First-principles data

monoclinic GeSi2N4 (space group Pm), (100) in-plane biaxial strain of -1.2% by PET-OMAD-S (machine-learned potential) → E_strained − E_unstrained 4.072 meV/atom, avg. in-plane stress (+ = tension) -4.950 GPa
wurtzite BeSe by r2SCAN → mean atomic volume 17.3 Å³/atom
trigonal zinc sulfide (ZnS) (space group P3m1) by PBEsol → mean atomic volume 19.2 Å³/atom [lab value: ZnS (P63mc): volume 19.81 Å³/atom (diffraction)]
GaAlAsSb (space group R3m), on the lattice of GaAlPSb by PBE (remark: without LO-TO splitting) → highest-frequency Γ mode without LO–TO splitting 339 cm⁻¹
MoVS2Se2 (space group P-6m2) by LDA → magnetic moment per atom 0.09 μ_B/atom
triclinic Cu2ZnSnS3Se (space group P1), +3.6% axial strain along [010] at fixed cross-section by r2SCAN → E_strained − E_unstrained 7.762 meV/atom, uniaxial stress (+ tensile, − compressive) 3.393 GPa
In2Ga2SSe3 (space group P3m1), -3% uniaxial strain along [11-20] by GW (G0W0@PBEsol) → computed Eg 1.36 eV
monoclinic indium gallium aluminum nitride (InGa3Al2N6) (space group Cm) by LDA → mean atomic volume 11.4 Å³/atom
tetragonal barium zirconium tin oxide (Ba2ZrSnO6) (space group P4/mmm), (001) in-plane biaxial strain of -1.2% by PBE → avg. in-plane stress (+ = tension) -3.838 GPa
tetragonal CaFCl (space group P4/nmm), (001) in-plane biaxial strain of -0.75% by LDA → conduction-band effective mass 0.59 m0
orthorhombic SbSBr (space group Pnma) by HSE06@PBE → computed Eg 2.34 eV [lab value: band gap 2.22 eV (SbSI type)]
hexagonal manganese silver phosphide (MnAgP) (space group P-62m), in the MnNiP lattice by PBE → density of states N(E) averaged over approximately EF ± 0.2 eV 0.584 states/eV per atom, electron spin polarization in an energy window around EF -52.55 %, maximum local spin moment 1.460 μB
Nb2AlC MAX phase (space group P63/mmc), at 3 GPa by PBE → lattice parameter a 3.100 Å, unit cell dimension c 13.87 Å, calculated density 6.471 g/cm^3, mean nearest-neighbor separation 2.348 Å [lab value: Nb2AlC (MAX phase, P63/mmc) at ambient pressure: a = 3.1, c = 13.8 Å; Nb2AlC (P63/mmc) at ambient pressure: density 6.5 g/cm³ (theoretical density from lattice parameters)]
zinc-blende GaBi, 2 GPa by PET-OMAD-S (machine-learned potential) (remark: without LO-TO splitting) → highest-frequency Γ mode without LO–TO splitting 184 cm⁻¹
Pb2SSe (space group P3m1) by WC (remark: doubtful; without LO-TO splitting) → highest-frequency Γ mode without LO–TO splitting 192 cm⁻¹
tetragonal chromium molybdenum oxide (CrMoO6) (space group P4/mmm) by LAK → computed Eg 0.00 eV
hexagonal rubidium lithium oxide (RbLiO) (space group P63/mmc) by MACE-MPA-0 (machine-learned potential) → G_VRH 29.60 GPa, VRH-averaged elastic modulus E 73.39 GPa, elastic constant C11 95.93 GPa, elastic constant C12 30.57 GPa, elastic constant C13 20.61 GPa, elastic constant C33 88.99 GPa
hexagonal sodium lithium barium phosphide (NaLiBa2P2) (space group P-62m) by r2SCAN → computed lowest direct band-gap energy E_dir 1.148 eV
Ge3N4 (space group I-43d), +0.75% biaxial strain in the (111) plane by PBEsol → lattice parameter a 6.834 Å, calculated density 5.700 g/cm^3, mean nearest-neighbor separation 1.851 Å, minimum first-shell distance around N 1.850 Å, longest N–neighbour distance in the first coordination sphere 1.857 Å, εzz (z normal to the (111) plane) -0.338 % [lab value: unstrained Ge3N4 (hexagonal): density 5.25 g/cm³ (powder, 298 K)]
cubic palladium silicide (Pd2Si) (space group Fm-3m) by PBE (remark: without LO-TO splitting) → highest-frequency Γ mode without LO–TO splitting 306 cm⁻¹
trigonal calcium magnesium antimonide (CaMg2Sb2) (space group P-3m1), (0001) in-plane biaxial strain of +1.5% by PET-OMAD-S+D3(BJ) (machine-learned potential) → E_strained − E_unstrained 3.659 meV/atom, avg. in-plane stress (+ = tension) 1.441 GPa
rhombohedral Au-Ag-In compound AuAg3In (space group R3m), (0001) in-plane biaxial strain of +1.5% by PBEsol (remark: doubtful) → E_strained − E_unstrained 3.108 meV/atom
CoNi3Si8 (space group Cmmm), +3% uniaxial strain along [001], other dimensions held by vdW-DF → density of states N(E) averaged over approximately EF ± 0.4 eV 0.233 states/eV per atom
rhombohedral sodium lutetium sulfide (NaLuS2) (space group R-3m), applied [1-100]–[11-20] shear of +3.6% by PBEsol+D3 (remark: doubtful) → conduction-band effective mass 0.45 m0